DFT results

Mg4ZnO5 [I4/m]
functional: hybrid DFT (HSE06)
computed lowest direct bandgap: 5.72 eV

ordered Na₀.₅Li₀.₅ScO₂ [No. 166]
functional: hybrid DFT (HSE06)
computed lowest direct bandgap: 6.52 eV

I2 O6 S1 [No. 15]
functional: hybrid DFT (HSE06)
computed lowest direct bandgap: 3.23 eV

Ag3 Br3 Cs2 Te1 [No. 4]
functional: DFT (r2SCAN)
computed lowest direct bandgap: 1.25 eV

Ca1 Cl6 Cu1 Y1 [No. 5]
functional: r2SCAN+rVV10
computed lowest direct bandgap: 3.09 eV

Ca2 Mg1 Sb2 [No. 62]
functional: hybrid DFT (HSE06)
computed lowest direct bandgap: 1.01 eV

Be2 Se4 Th1 [No. 21]
functional: rev-vdW-DF2
computed lowest direct bandgap: 1.05 eV

S4 Sn1 Zr1 [No. 10]
functional: HSE06+D3
computed lowest direct bandgap: 1.37 eV
calculated density: 4.31 g/cm3
decomposition energy ΔEd (compound minus competing phases): 74 meV per atom

Ca1 Lu2 Se4 [No. 166]
functional: HSE06+D3
computed lowest direct bandgap: 2.95 eV
calculated density: 6.57 g/cm3
measured: Ca1 Lu2 Se4 (rhombohedral): density 6.1 g/cm³ (X-ray)

La1 Te2 Tl1 [No. 166]
functional: hybrid DFT (HSE06)
computed lowest direct bandgap: 2.19 eV

Cl5 K1 Sn2 [No. 140]
functional: hybrid DFT (HSE06)
computed lowest direct bandgap: 3.84 eV

braunite Mn₇SiO₁₂
functional: r2SCAN+U
computed lowest direct bandgap: 0.57 eV

Al1 Cu1 S2 [No. 160]
functional: HSE06+D3
computed lowest direct bandgap: 0.97 eV
calculated density: 3.55 g/cm3
decomposition energy ΔEd (compound minus competing phases): 133 meV per atom
measured: Al1 Cu1 S2 (I-42d): band gap 3.5 eV (optical absorption and thermoreflectance), density 3.45 g/cm³

La1 Na1 O2 [No. 141]
functional: hybrid DFT (HSE06)
computed lowest direct bandgap: 4.63 eV

Cs2 F2 H1 K1 [No. 139]
functional: hybrid DFT (HSE06)
computed lowest direct bandgap: 4.77 eV

Ca1 H4 K1 Na1 [No. 129]
functional: DFT (r2SCAN)
computed lowest direct bandgap: 4.20 eV